Calculated properties

formula  symmetry  functional  bulk modulus [GPa]  experimental value
ScCu5Al7 intermetallic  No. 44  DFT-r2SCAN  123  -
Sc2VCo3 intermetallic  No. 194  DFT-r2SCAN  131  -
Mg2RhAu  P4/mmm  DFT-r2SCAN  111  -
HfRuRhZn  Pmmm  DFT-r2SCAN  201  -
PuSb  Fm-3m  r2SCAN+rVV10  56  bulk modulus = 68 GPa
LaSc5Sb6 (lanthanum scandium antimonide)  No. 12  r2SCAN+rVV10  68  -
h-barium titanate  -  DFT-r2SCAN  156  BaTiO3 (tetragonal, P4mm): bulk modulus = 162.8 GPa (single crystal, 298 K, Reuss value from single-crystal elastic constants)
La2NiPtO6  P21/c  r2SCAN+U  169  -
La5Sn3 intermetallic  No. 140  DFT-r2SCAN  45  -
Cu2CdGeSe3S  Cm  DFT-r2SCAN  67  -
Bi12NbO20 (bismuth niobium oxide)  No. 197  DFT-r2SCAN  54  -
Bi5O2S5  C2/m  DFT-r2SCAN  45  -